Calculated properties

Q: What does GGA-PBEsol give for Na3S2Se2Ta [#42]?
A: The εs is 6.5.

Task: estimate the HSE06@PBE result for BBe2F2O3Rb [#155] (fixed KBe2BO3F2 cell).
Answer: calculated minimum vertical band gap 8.300 eV
As measured, unstrained BBe2F2O3Rb (R32) has an optical gap of 8.18 eV (UV absorption edge).

Task: estimate the PET-OMat-S (machine-learned potential) result for AsCu3S3Se [#160].
Answer: VRH shear modulus G 23.16 GPa, E_VRH 62.63 GPa, largest normal-mode wavenumber at the simulation cell's Brillouin-zone center 299.8 cm⁻¹, Cu3AsS4–Cu3AsSe4 mixing energy (P-43m endmembers as reference) 5.496 meV/atom, Poisson's ratio (Hill) 0.352 and polycrystalline longitudinal sound velocity 4.647 km s⁻¹

Q: What does HSE06 hybrid DFT give for Cu4S3Se3Zr2 [#8]?
A: The formation energy is -0.98 eV atom⁻¹.

Task: estimate the PET-MAD-S 1.6 (machine-learned potential) result for ScSe2Y [#166] (remark: without LO-TO splitting).
Answer: top zone-centre optical mode 230 cm⁻¹

Q: What does r2SCAN-L give for L12 Pd3Ti [#221] (+2% equibiaxial strain in (001))?
A: The mean atomic volume is 15.3 Å3/atom.
As measured, unstrained Pd3Ti (Pm-3m) has a volume of 13.94 Å³/atom (diffraction).

Task: estimate the GGA-PBEsol result for Al5N3P2 [#160].
Answer: lowest ω_opt(Γ) (< 0 if imaginary) 58.28 cm⁻¹

Q: What does MVS give for Pb4SnTe5 [#166] (-3% equibiaxial strain in (0001))?
A: The calculated bandgap is 0.34 eV.
In experiments on Pb0.8Sn0.2Te (alloy, Fm-3m), the band gap is 0.21 eV (300 K, p-type, electrolyte contact, near-surface region, capacitance-voltage extrapolation).

Q: What does r2SCAN meta-GGA give for CoCsS2 [#71] (-3.6% [001] uniaxial strain)?
A: The net spin moment is 0.94 μ_B/atom.

Q: What does MS2 give for CaH4Pt [#71]?
A: The CBM effective mass is 0.25 m0.

Q: What does r2SCAN+D3(BJ)-ATM give for BaCl2 [P-62m]?
A: The mean atomic volume is 29.0 Å3/atom.
Experimentally, BaCl2 (Fm-3m) has a volume of 32.95 Å³/atom (diffraction).

Task: estimate the GGA-PBEsol result for Cs2PbS4Zn2 [#12].
Answer: mh* (harmonic average over directions) 1.135 m0, VRH shear modulus G 18.24 GPa, E_VRH 45.70 GPa, Poisson's ratio (Hill) 0.253 and polycrystalline longitudinal sound velocity 3.304 km s⁻¹

Task: estimate the DFT-LDA result for F2Sr2Te2Zn [#115].
Answer: lowest ω_opt(Γ) (< 0 if imaginary) 67.09 cm⁻¹

Q: What does GGA-PBEsol give for Ti5Mo [Cmmm] (remark: without LO-TO splitting)?
A: The top zone-centre optical mode is 249 cm⁻¹.

Q: What does GGA-PBEsol give for Ga2S2Te [#9] (+3% [100] uniaxial strain)?
A: The calculated minimum vertical band gap is 1.627 eV.

Task: estimate the GGA-PBEsol result for tetragonal FLaSe (remark: doubtful).
Answer: εs 17.9

Task: estimate the HSE06 hybrid DFT result for Ca2OTe [#122].
Answer: CBM effective mass 0.26 m0

Task: estimate the GGA-PBEsol result for GeInLa [#156].
Answer: incompressibility 59 GPa

Task: estimate the SevenNet-l3i5 (machine-learned potential) result for CuHf3Rh2 [#123] (fixed Hf3Co2Cu cell).
Answer: lowest ω_opt(Γ) (< 0 if imaginary) 51.27 cm⁻¹

Q: What does PET-OMAD-S (machine-learned potential) give for GeO8Si2Sn [#10]?
A: The VRH shear modulus G is 142.4 GPa, the E_VRH is 358.2 GPa, the Poisson's ratio (Hill) is 0.257, the polycrystalline longitudinal sound velocity is 8.814 km s⁻¹, the speed of sound (shear waves, polycrystal) is 5.038 km s⁻¹ and the Debye temperature from elastic constants is 793.7 K.

Task: estimate the r2SCAN meta-GGA result for K4Sb2Zn [#166] (remark: doubtful).
Answer: mh* (harmonic average over directions) 1.742 m0

Q: What does r2SCAN meta-GGA give for CuRuZr4 [#65]?
A: The longest Zr–X distance (X = first-shell neighbor) is 3.292 angstrom.

Q: What does r2SCAN+rVV10 give for Mo2C [R-3m]?
A: The formation energy is -0.11 eV atom⁻¹.
In experiments on Mo2C (β, hexagonal, P63/mmc), the formation enthalpy is -46 kJ/mol (298 K).

Task: estimate the r2SCANh result for stannite Cu2S4SnZn (+2.25% [100] uniaxial strain).
Answer: calculated bandgap 1.01 eV